r2SCAN meta-GGA gives NbVW [P-3m1] (+1.8% shear strain between [0001] and [1-100]) (remark: without LO-TO splitting) a highest Γ-point phonon frequency of 273 cm^-1. GGA-PBEsol gives Ni2CuAl3 [P-3m1] a mean density of states in a window of roughly ±0.2 eV centred on EF of 0.261 states/eV per atom. PET-OMat-S (machine-learned potential) gives LaCoO₃ [Imma, No. 74] (on the lattice of LaAlO3) (remark: without LO-TO splitting) a highest Γ-point phonon frequency of 543 cm^-1. Experiment gives unstrained LaCoO3 (R-3c) a highest zone-centre phonon of 677 cm⁻¹ (Raman). r2SCAN meta-GGA predicts that Al₃AsSb₂ [I-4m2, No. 119] (-1.5% uniaxial strain along [001]) has a minimum optical phonon frequency ω_min at the Γ point (imaginary modes negative) of 66.79 cm^-1, a directionally averaged lattice thermal conductivity κL at 300 K of 41.73 W m-1 K-1, a phonon thermal conductivity perpendicular to the c-axis at 300 K of 46.27 W m-1 K-1 and a κl,avg (300 K, no isotope scattering) of 42.96 W m-1 K-1. r2SCAN+rVV10 predicts that BeInAlSeS3 [P1] has a volume of 21 Å3/atom. r2SCAN meta-GGA gives LuZnAl [Imma, No. 74] (on the lattice of LaZnAl) (remark: doubtful: the average over energy may be far from the value at the Fermi level itself, and can even change the other way) a mean density of states in a window of roughly ±0.2 eV centred on EF of 0.619 states/eV per atom. rev-vdW-DF2 gives Cs₂KLaI₆ [Fm-3m, No. 225] a calculated band gap Eg of 3.3 eV. HSE06 hybrid DFT gives PbMgBiH [P4/nmm, No. 129] an E_form of 0.1 eV per atom. DFT-LDA predicts that Rb₂AsI₅ [I4mm, No. 107] has a calculated Eg^dir of 1.836 eV. GGA-PBEsol gives HfZr2TiO8 [P-42m] (-0.5% biaxial strain in the (100) plane) a total energy per atom referenced to zero strain of 0.741 meV/atom and an average in-plane stress (tensile positive) of -2.234 GPa. r2SCAN+D3(BJ) predicts that Na₂GaAlO₄ [I-4, No. 82] (remark: doubtful) has a directionally averaged hole effective mass (harmonic mean) of 2.894 m_e. HSEsol gives Na₂SrSnS₄ [I-42m, No. 121] a calculated band gap Eg of 3.1 eV. Measurements on Na2SrSnS4 (R3c) find an optical gap of 3.12 eV (at an unstated temperature, from the absorption edge). DFT-LDA gives Cs₂PbClI₅ [I4mm, No. 107] a volume of 40 Å3/atom. PET-MAD-S 1.6 (machine-learned potential) gives MgSnZn₂Te₄ [C2/m, No. 12] (remark: without LO-TO splitting) a highest Γ-point phonon frequency of 203 cm^-1. SG4 gives Lu [P63/mmc] (remark: without LO-TO splitting) a highest Γ-point phonon frequency of 125 cm^-1. OFR2 gives MgCd2HgSe4 [I-42m] (-1.2% biaxial strain in the (001) plane) a calculated band gap Eg of 0.9 eV. DFT-LDA predicts that Cs₃ReO₄ [I-42m, No. 121] (remark: doubtful) has a conduction-band effective mass of 1.61 m_e. HSE03 predicts that LaPtAs [I4₁md, No. 109] (+3% biaxial strain in the (110) plane, other dimensions held) has a calculated band gap Eg of 0.0 eV. MACE-MPA-0 (machine-learned potential) predicts that LuY₃Ag₂ [P4/mmm, No. 123] has an E_form of -0.2 eV per atom. PET-OMAD-S (machine-learned potential) predicts that Ta2Mo2CN [Pm] has a bulk modulus of 265 GPa. GGA-PBEsol gives Ga₂BN₂P [Imm2, No. 44] (-1% uniaxial strain along [001]) a minimum optical phonon frequency ω_min at the Γ point (imaginary modes negative) of 169.2 cm^-1, a directionally averaged lattice thermal conductivity κL at 300 K of 79.86 W m-1 K-1 and a κl,avg (300 K, no isotope scattering) of 85.56 W m-1 K-1. GGA-PBEsol gives CeSeH [P6₃/mmc, No. 194] a volume of 18 Å3/atom. HSE06 hybrid DFT gives YScCSe [P63mc] (remark: doubtful) a calculated band gap Eg of 0.4 eV. SCAN predicts that CaO [F-43m] has a calculated Eg^dir of 4.212 eV. When CaO (phase not stated) is measured, the smallest direct gap is 6.88 eV (2 K, at X). HSE06 hybrid DFT predicts that BeCdSeTe [Pmm2] (+1% uniaxial strain along [001]) has a calculated band gap Eg of 1.8 eV. r2SCAN meta-GGA predicts that Cd₂HgZnSe₄ [P-4m2, No. 115] has a unit-cell parameter a of 4.245 Å, a cell parameter along the c axis of 12.16 Å, a volumetric mass density of 6.115 g/cc and an average nearest-neighbor distance of 2.589 Å. HISS gives Hf₃Te [Pm-3m, No. 221] a calculated band gap Eg of 0.0 eV. GGA-PBEsol gives Sr₃NF₃ [Pm-3m, No. 221] a conduction-band effective mass of 0.39 m_e. SCAN0 predicts that RbNaGe2H6 [Pm] has a calculated Eg^dir of 3.812 eV. HSE06 hybrid DFT predicts that kesterite Cu₂ZnGeS₄ [I-4, No. 82] has a calculated band gap Eg of 1.9 eV. As measured, it has a band gap of 2.25 eV (single crystal, spectroscopic ellipsometry at room temperature). HSE06 hybrid DFT gives Ir₂SnPb₃ [Pn-3m, No. 224] a volume of 23 Å3/atom. HSE06 hybrid DFT predicts that Ba₃Ag₂Cd₂As₄ [P-3m1, No. 164] has a C13 of 25.13 GPa, a C33 of 75.21 GPa, a C44 of 27.79 GPa, a νH of 0.234, a polycrystalline longitudinal elastic wave velocity vl of 3.811 km/s and a polycrystalline shear wave velocity of 2.247 km/s.